First-principles data

Formula, Symmetry, Functional, r2SCAN+SOC band gap [eV], lab value
Cd2 Cl7 K1 Rb2, "I4/mmm, no. 139", r2SCAN + spin-orbit coupling, 3.24, -
Ba5In4Sb6, Pmmn, r2SCAN + spin-orbit coupling, 0.53, -
Rb2UO2F4, C2/m, r2SCAN + spin-orbit coupling, 2.61, -
As8 Ca5, "C2/m, no. 12", r2SCAN + spin-orbit coupling, 0.78, -
RbNa2BiF6, R3, r2SCAN + spin-orbit coupling, 4.79, -
C13H10Cl2O3, "P-1, no. 2", r2SCAN + spin-orbit coupling, 3.07, -
Au6 Cs1 Rb3 S5, "P31m, no. 157", r2SCAN + spin-orbit coupling, 2.27, -
H5 Ru1 Y1, "Immm, no. 71", r2SCAN + spin-orbit coupling, 0.40, -
Br5 Cl1 Hf1 In2, "I4mm, no. 107", r2SCAN + spin-orbit coupling, 2.91, -
Ba1 F8 Sr1 Zn2, "I-4, no. 82", r2SCAN + spin-orbit coupling, 5.73, -
Al1 O5 Ti1 Y1, "Pbam, no. 55", r2SCAN + spin-orbit coupling, 3.93, -
Co4SnS8, F-43m, r2SCAN + spin-orbit coupling, 0.79, -
C16H16CdN6O8, "P-1, no. 2", r2SCAN + spin-orbit coupling, 3.20, -
Ba2CdO2I2, C2/m, r2SCAN + spin-orbit coupling, 3.77, -
Ca4Al6O13 (tetracalcium trialuminate), "I-43m, no. 217", r2SCAN + spin-orbit coupling, 4.51, -
trirutile-type magnesium tantalate, -, r2SCAN + spin-orbit coupling, 3.39, band gap 4.28 eV (absorption edge in optical transmission)
Al1 Au1 Li1 Y1, "F-43m, no. 216", r2SCAN + spin-orbit coupling, 0.36, -
Br4 O1 Pa1 Tl1, "C2/m, no. 12", r2SCAN + spin-orbit coupling, 2.01, -
Al1 As1 Ga2 Te3, "Cm, no. 8", r2SCAN + spin-orbit coupling, 0.42, -
AlPS4 (aluminum thiophosphate), "P222, no. 16", r2SCAN + spin-orbit coupling, 2.89, -
Ca2InAlS5, Cmc21, r2SCAN + spin-orbit coupling, 2.50, -
BaLaF5, P4/mmm, r2SCAN + spin-orbit coupling, 6.20, -
Ag5 Ba2 Se6 Y1, "C2/m, no. 12", r2SCAN + spin-orbit coupling, 1.40, -
Ir2 Te4 Zn1, "Fd-3m, no. 227", r2SCAN + spin-orbit coupling, 0.37, -
F8 Hg3 K2, "C2/m, no. 12", r2SCAN + spin-orbit coupling, 2.35, -
HfGeTe3, Pnma, r2SCAN + spin-orbit coupling, 0.15, -
Cl2 O1 Se1, "P2_1/c, no. 14", r2SCAN + spin-orbit coupling, 3.47, -
I7 Nb3 Te1, "P6_3mc, no. 186", r2SCAN + spin-orbit coupling, 0.61, -
PbPtO2, Imma, r2SCAN + spin-orbit coupling, 0.27, -
Pa1 Rb1 S1 Se2, "P4/mmm, no. 123", r2SCAN + spin-orbit coupling, 0.79, -
12R-lead iodide, "R-3m, no. 166", r2SCAN + spin-orbit coupling, 1.76, "PbI2 (P-3m1): band gap 2.53 eV (low temperature, exciton energy plus binding energy, exciton spectroscopy)"
As2 Be2 Ca1, "P-3m1, no. 164", r2SCAN + spin-orbit coupling, 0.87, -